When hexagonal B2DyIr3 (P6/mmm, hexagonal) is calculated with r2SCAN, the ΔH_f is -0.77 eV atom⁻¹. We ran the study of adsorption in HSE06 (starting from r2SCAN+rVV10's structures) on the (110) surface of Al5Sb3Te3 (Pmm2) and found that its energy of oxygen adsorption with the Heyd–Scuseria–Ernzerhof (HSE06) functional is -2.31 eV, its energy of sulfur adsorption with the Heyd–Scuseria–Ernzerhof (HSE06) functional is -2.13 eV and its HSE06 adsorption energy of O relative to that of S is -0.18 eV. We ran r2SCAN+rVV10 on rhombohedral Li2Mg3Si2 (R3m, rhombohedral) and found that its Debye-averaged speed of sound is 5.35 km/s, its maximum speed of sound in any direction is 8.31 km/s, its speed of the slowest acoustic mode in its slowest direction is 4.09 km/s, its polycrystalline acoustic impedance is 14.4 MRayl and its minimum lattice thermal conductivity at 300 K (Cahill model) is 1.14 W m⁻¹ K⁻¹. When monoclinic Ni2Y5 (C2/c, monoclinic) is calculated with PBEsol, the rigidity modulus is 19 GPa and the modulus of elasticity in tension is 52 GPa. We ran r2SCAN+rVV10 on PdBi (P63/mmc) and found that its theoretical density is 11.75 g cm⁻³, its energy above the lowest-energy combination of other phases is -44 meV/atom, its cohesive energy (E_coh) is 3.80 eV atom⁻¹ and its DOS at E_F is 0.42 per eV per atom. When PdBi (P63/mmc) is measured, the density is 11.88 g/cm³ (sobolevskite, X-ray density). When monoclinic As2Pt2Sr(30-2) (P21/c, monoclinic) is calculated with r2SCAN+rVV10, the work function Φ is 3.92 eV. When rhombohedral Ag2O11Ta4 (R-3c, rhombohedral) is calculated with r2SCAN, the theoretical density is 9.00 g cm⁻³, the energy above the lowest-energy combination of other phases is -13 meV/atom and the cohesive energy (E_coh) is 6.65 eV atom⁻¹. We ran HSE06 on hexagonal CSeY2 (P63/mmc, hexagonal) and found that its calculated VBM–CBM gap is 0.49 eV. We ran band alignment in G0W0 (on r2SCAN's bands) on the (010) surface of ZnAlON (Pmc21) and found that its G0W0 ionization potential is 7.53 eV and its one-shot GW electron affinity at the most stable facet is 3.45 eV. When monoclinic N48ScTa24Y7 (Cm, monoclinic) is calculated with r2SCANh, the atomic volume is 11.2 Å3/atom. We ran an estimate of Ce³⁺'s light (r2SCAN+U ΔSCF and a learned potential's force constants, scaled to measurement) on tetragonal Al2B8Ba4Br3NaO18 (P42nm, tetragonal) and found that its estimated Ce³⁺ 5d–4f photoluminescence (PL) energy is 3.50 eV. When cubic N4Sc3Zr (Pm-3m, cubic) is calculated with r2SCAN, the total magnetic moment per atom is 0.00 Bohr magnetons per atom. When monoclinic Bi7S48Sb24Ti (Cm, monoclinic) is calculated with r2SCAN+rVV10 (remark: the magnetic order is undecided), the total magnetic moment per atom is 0.01 Bohr magnetons per atom. We ran r2SCAN on orthorhombic LiMgN (Pnma, orthorhombic) and found that its calculated E_g (direct) is 2.96 eV. In experiments on LiMgN (alloy, Fm-3m), the band gap is 3.2 eV (photoacoustic spectroscopy). We ran r2SCAN on orthorhombic CaGa2Te4 (Cccm, orthorhombic) and found that its B_0 is 28 GPa. We ran r2SCAN+rVV10 on α-CNb2 (Pnma, orthorhombic) and found that its rigidity modulus is 129 GPa and its modulus of elasticity in tension is 328 GPa. When cubic O12SrW4 (Im-3m, cubic) is calculated with PBEsol, the rigidity modulus is 133 GPa and the modulus of elasticity in tension is 337 GPa. We ran r2SCAN on rhombohedral Nb6V7 (R-3m, rhombohedral) and found that its B_0 is 190 GPa. We ran HSE06 with spin-orbit coupling where it matters, averaged at 300 K, over all directions on rhombohedral Al4As4CdSe (R3m, rhombohedral) and found that its HSE06 mean hole effective mass m_h* is 0.64 m₀. When tetragonal In2MoO6 (P42/mnm, tetragonal) is calculated with r2SCAN+U+rVV10, the B_0 is 195 GPa. We ran r2SCAN on cubic AgIr2S4 (Fd-3m, cubic) and found that its atomic volume is 18.5 Å3/atom. We ran r2SCAN+rVV10 on AlAsSe3 (Cmc21) and found that its atomic volume is 24.6 Å3/atom. We ran HSE06 on orthorhombic CuGaMg2S4 (Pmn21, orthorhombic) and found that its calculated E_g (direct) is 3.08 eV and its calculated E_g^SOC is 3.08 eV. We ran r2SCAN on the (0001) surface of K3BaPt8 (R3m) and found that its surface energy per unit area is 0.90 J m-2.